Calculated properties

r2SCAN run on silver tetrachloroaluminate [I-4] finished: calculated Eg^dir = 4.337 eV
PBE0 run on CdInGaTe2S2 [P1] finished: calculated Eg^dir = 2.538 eV
HSE06 run on ordered Hg0.2Zn0.8S0.2Te0.8 [R3m], +1% uniaxial strain along [1-100], other dimensions held finished: calculated Eg^dir = 0.684 eV, strain-induced change in total energy = 0.692 meV/atom, stress along the uniaxial loading direction (positive for tension) = 0.767 GPa
HSE06 run on MgGeZn2O4 [Pmm2], on the lattice of MgSnZn2O4 finished: calculated Eg^dir = 3.348 eV
B3LYP run on calcia, +3.6% shear strain between [110] and [001] finished: calculated Eg^dir = 5.991 eV, strain-induced change in total energy = 4.783 meV/atom, shear stress σs = 2.881 GPa; vs observed: unstrained CaO (Fm-3m): smallest direct gap 7.08 eV (assigned to Γ though others put the least direct gap at X, at an unstated temperature)
PBEsol run on AgSr2LiO4 [P4/mmm], -1.5% uniaxial strain along [001] finished: calculated Eg^dir = 0.758 eV
PBE0 run on ordered PbCdS1.5Te0.5 [Cm], -0.8% uniaxial strain along [010] finished: calculated Eg^dir = 2.328 eV
RS-DDH run on CaKRbH4 [I4mm], +5.4% shear strain between [001] and [100] finished: calculated Eg^dir = 5.972 eV
LDA (VWN) run on MoCl6 [P-31m], at 0.5 GPa finished: calculated Eg^dir = 1.071 eV
r2SCAN run on HfSH2 [I4mm] finished: calculated Eg^dir = 1.379 eV
HSE06 run on CdHg3Zn4Te8 [P3m1] finished: calculated Eg^dir = 0.784 eV
HISS run on gallium antimonide [R-3m] finished: calculated Eg^dir = 1.010 eV; vs observed: GaSb (zincblende, F-43m): band gap 0.75 eV (300 K)
mBJ run on zinc-blende ZnS [F-43m], +1.5% shear strain between [110] and [001] finished: calculated Eg^dir = 3.685 eV; vs observed: unstrained ZnS (sphalerite, F-43m): band gap 3.6 eV
LDA run on GaB2N2P [I-4m2], +2.4% biaxial strain in the (001) plane finished: calculated Eg^dir = 0.951 eV
HSE06 run on ordered Cs1.5Li1.5Bi [R-3m] finished: calculated Eg^dir = 1.488 eV
HSE06 run on CdAg2GeSe2Te2 [C2], +0.5% uniaxial strain along [010] finished: calculated Eg^dir = 0.735 eV
TASK run on Mg3ZnO4 [I4/mmm] finished: calculated Eg^dir = 5.693 eV
M05-2X run on ordered Cd0.25Hg0.25Zn0.5Se [Amm2] finished: calculated Eg^dir = 3.758 eV
SCAN+rVV10 run on SnHf2S6 [P-3m1], at 0.5 GPa finished: calculated Eg^dir = 2.009 eV
rVV10 run on SnFBr [C2/m], at 4 GPa finished: calculated Eg^dir = 1.938 eV
HSE06 run on ordered BeSiP0.5Sb1.5 [C2], on the lattice of Be2Si2PAs3 finished: calculated Eg^dir = 0.801 eV
N12-SX run on hexagonal perovskite Nb4Ba5O15 finished: calculated Eg^dir = 4.315 eV; vs observed: smallest direct gap 3.9 eV (powder, diffuse reflectance)
HISS+SOC run on zirconium monogermanide [F-43m] finished: calculated Eg^dir = 0.665 eV
r2SCAN run on Al3InN3P [Pm] finished: calculated Eg^dir = 0.227 eV